{"compound": "Cs₂MnF₂Br₄", "space_group": "#139", "method": "MACE-MPA-0 (machine-learned potential)", "average volume per atom [Å³/atom]": 34.5}
{"compound": "FeZr2Ga2", "space_group": "P4/mbm", "method": "PET-OMat-S (machine-learned potential)", "average volume per atom [Å³/atom]": 17.5}
{"compound": "TiFe₃", "space_group": "#221", "method": "PBEsol", "average volume per atom [Å³/atom]": 11.5}
{"compound": "PtFeP₂", "space_group": "#11", "method": "PBEsol", "average volume per atom [Å³/atom]": 12.9}
{"compound": "Ta3Ru4Cu", "space_group": "Pmmm", "method": "r2SCAN", "average volume per atom [Å³/atom]": 15.1}
{"compound": "CuTiS₃", "space_group": "#11", "method": "rev-vdW-DF2", "average volume per atom [Å³/atom]": 18.6}
{"compound": "La₄Bi₃Te", "space_group": "#13", "method": "PET-OMAD-S (machine-learned potential)", "remark": "doubtful: it relaxed to a cell whose proportions differ from the given one's by over 8%", "average volume per atom [Å³/atom]": 34.9}
{"compound": "Sc₆WO₁₂", "space_group": "#148", "system": "-2.4% (0001) biaxial strain", "method": "PBEsol", "average volume per atom [Å³/atom]": 10.9, "experiment": "unstrained Sc6WO12 (R-3): volume = 11.66 Å³/atom (diffraction)"}
{"compound": "cubic perovskite SrFeO₃", "system": "-1% (111) biaxial strain", "method": "CHGNet 0.3.0 (machine-learned potential)", "average volume per atom [Å³/atom]": 11.9}
{"compound": "YScMg₆", "space_group": "#123", "method": "N12", "average volume per atom [Å³/atom]": 23.2}
{"compound": "C₁₆H₁₀ZnN₄O₂", "space_group": "#2", "system": "pressurized to 2 GPa", "method": "r2SCAN+D3(BJ)", "average volume per atom [Å³/atom]": 8.9}
{"compound": "RuCuAl₄", "space_group": "#123", "system": "+1.5% (001) biaxial strain", "method": "r2SCAN", "average volume per atom [Å³/atom]": 16.5}
{"compound": "MgHg₂Te₃", "space_group": "#9", "method": "HSE06", "average volume per atom [Å³/atom]": 34.8}
{"compound": "FeCo₅Al₄", "space_group": "#123", "system": "pressurized to 5 GPa", "method": "PET-OMat-S (machine-learned potential)", "average volume per atom [Å³/atom]": 11.3}
{"compound": "Ag₂HgSiS₂Se₂", "space_group": "#42", "method": "LDA", "average volume per atom [Å³/atom]": 22.6}
{"compound": "Ba2CoPtN", "space_group": "P4/mmm", "system": "at 4 GPa", "method": "HSE06", "average volume per atom [Å³/atom]": 22.0}
{"compound": "Co₂Ga₂Ge", "space_group": "#164", "method": "N12", "average volume per atom [Å³/atom]": 13.2}
{"compound": "MoCo₂NiSi₅", "space_group": "#8", "system": "uniaxial strain ∥ [001]: -0.5%", "method": "MACE-MPA-0 (machine-learned potential)", "average volume per atom [Å³/atom]": 13.7}
{"compound": "Pd₄CuAgSn₂", "space_group": "#129", "method": "r2SCAN", "average volume per atom [Å³/atom]": 16.1}
{"compound": "Ga₃AlSe₃S", "space_group": "#156", "system": "pressurized to 1.5 GPa", "method": "rev-vdW-DF2", "average volume per atom [Å³/atom]": 23.1}
{"compound": "Li₂TaO₃", "space_group": "#12", "system": "ordered Immm structure", "method": "PBEsol", "average volume per atom [Å³/atom]": 9.1}
{"compound": "Hf₄SnS₄Se₆", "space_group": "#156", "system": "uniaxial strain ∥ [11̄00]: +1%", "method": "rev-vdW-DF2", "average volume per atom [Å³/atom]": 24.2}
{"compound": "Lu2NiIrAl4", "space_group": "Amm2", "system": "-1.5% biaxial strain in the (010) plane", "method": "PBEsol", "average volume per atom [Å³/atom]": 17.0}
{"compound": "Ca₅Al₄Sn", "space_group": "#123", "method": "r2SCAN", "average volume per atom [Å³/atom]": 26.1}